* CrLa2O6 (space group I-42m), (001) in-plane biaxial strain of -1.5%: PET-OMat-S (machine-learned potential) atomic volume 15.8 Å^3/atom [experiment: unstrained CrLa2O6 (C2/c): volume = 14.26 Å³/atom (diffraction)]
* CGe3Si4 (space group P-43m), (001) in-plane biaxial strain of +3%: GFN1-xTB (tight binding) N(EF) 0.122 states/eV per atom, energy relative to the unstrained structure 14.59 meV per atom, average in-plane stress (tensile positive) 3.858 GPa
* Ag3Li (space group Pm-3m): LDA (remark: doubtful) density of states N(E) averaged over approximately EF ± 0.2 eV 0.320 states/eV per atom, Fermi-surface average of vF 9.561 10⁵ m/s
* Mo3ReS8 (space group Pmm2), ε_[001] = +1%, uniaxial: rev-vdW-DF2 density of states N(E) averaged over approximately EF ± 0.4 eV 0.236 states/eV per atom
* C5Si3Ti2 (space group R3m), ε_[1-100] = -0.8%, uniaxial: GGA-PBEsol (remark: doubtful) electron effective mass m* 0.70 mₑ
* S3Sb2, two-dimensional (2D) nanosheet, strained +1% along both in-plane axes: PBEsol+D3 energy relative to the unstrained structure 1.663 meV per atom, mean in-plane stress (σxx + σyy)/2 (negative in compression) 1.002 N/m
* GeN8Si2Sn3 (space group Imm2), (010) in-plane biaxial strain of -1.6%: GGA-PBEsol calculated direct band gap 0.783 eV
* AgGdPb (space group P63/mmc), lattice parameters set to GdCuPb values: GGA-PBEsol magnetic moment per atom 2.36 Bohr magnetons per atom
* zhangpeishanite (BaClF): GGA-PBE low-frequency dielectric constant 10.1
* MgO6Si2Zn (space group R3): SevenNet-l3i5 (machine-learned potential) E_f -2.41 eV/atom
* O4SiTi (space group I41md): GGA-PBEsol atomic volume 9.1 Å^3/atom
* ordered PbSe0.8Te0.2 (space group I-4m2): GGA-PBEsol (remark: doubtful) direction-averaged hole mass mh (harmonic mean) 0.485 mₑ
* Hf2O6Sn (space group P-3m1): GGA-PBE electron effective mass m* 0.63 mₑ
* Sr2MgWO6 (space group I4/m): r²SCAN calculated direct band gap 3.472 eV [experiment: optical gap = 3.6 eV (at room temperature, from the onset of optical absorption)]
* CsSrBr3 (space group Pnma): LDA E_f -2.46 eV/atom
* Ca2O8P2Sr (space group R-3m), +3.6% uniaxial deformation along [0001], cell otherwise fixed: HSE06@PBE calculated direct band gap 7.239 eV